DFT results

## bismuth antimonide (space group R3m), +4.5% uniaxial deformation along [0001]
SCAN results
strain energy Es: 6.539 meV/atom
uniaxial stress (tension positive): 1.396 GPa

## Ir6NbScB (space group F-43m)
MACE-MPA-0 (machine-learned potential) results
volume: 14 A^3/atom

## ordered PbS0.25Se0.75 (space group R-3m), +2% uniaxial deformation along [11-20]
DFT (PBEsol) results
strain energy Es: 1.956 meV/atom
uniaxial stress (tension positive): 1.153 GPa

## TiSiC2 (space group P3m1), at 12 GPa
r²SCANh results
theoretical Eg^dir: 2.233 eV

## GaHg (space group Aem2), constrained to the InGa lattice
revPBE results
remark: doubtful
mean density of states in a window of roughly ±0.2 eV centred on EF: 0.415 states/eV per atom

## WC-type niobium(III) nitride, biaxially strained by +2% in the (0001) plane
PET-MAD-S 1.6 (machine-learned potential) results
volume: 11 A^3/atom
experiment: unstrained NbN (P-6m2): volume = 10.44 Å³/atom (diffraction)

## Cu6SnSi (space group Pmm2), +2.4% uniaxial strain along [010]
PET-OMAD-S (machine-learned potential) results
volume: 13 A^3/atom

## Sn3ZrC4 (space group P-43m), +1.5% uniaxial deformation along [001]
SevenNet-0 (machine-learned potential) results
volume: 17 A^3/atom

## MoO2Br2, sheet, -0.5% biaxial strain in its plane
HSE06@PBE results
theoretical band gap Eg: 2.6 eV

## cubic titanium(IV) carbide, -1% uniaxial deformation along [001]
GFN1-xTB (tight binding) results
volume: 10 A^3/atom
experiment: unstrained TiC (Fm-3m): volume = 10.13 Å³/atom (diffraction)

## Cd4Mg2Se3Te3 (space group P3m1)
optB88-vdW results
electron effective mass: 0.09 m_0

## CaY2Se4 (space group Fd-3m)
DFT (PBEsol) results
bulk modulus B: 52 GPa

## Ta2O5 (space group Pmm2), -2% biaxial strain in the (001) plane
DFT (PBE) results
maximum first-shell Ta–neighbour separation r_max: 2.304 Å
relative change in the (001) interplanar spacing: 1.418 %

## Pd2CuSn (space group P3m1), on the lattice of Ag2CuSn
DFT (PBE) results
average distance from each atom to its closest neighbor: 2.767 Å
Pd-site bond length averaged over the 12 nearest neighbours: 2.972 Å

## NbZrPb2O6 (space group Fm-3m), biaxially strained by +2.4% in the (001) plane
DFT (PBEsol) results
theoretical band gap Eg: 0.0 eV

## PdK2C2 (space group P-3m1)
DFT (PBEsol) results
single-crystal elastic constant C33: 281.8 GPa
single-crystal elastic constant C44: 5.89 GPa
Poisson's ratio νH in the Hill approximation: 0.308